DFT results

AgPaS3 [Cmcm]
functional: r²SCAN
mean atomic volume: 21.4 Å³/atom

AgTi2VSe6 [P312]
functional: r2SCAN+rVV10
mean atomic volume: 21.7 Å³/atom

BGGS [P1]
functional: r2SCAN+rVV10
mean atomic volume: 23.1 Å³/atom

beryllium fluoride [C2/c]
functional: r²SCAN
mean atomic volume: 10.8 Å³/atom
experiment: BeF2 (P6222): volume = 12.43 Å³/atom (diffraction)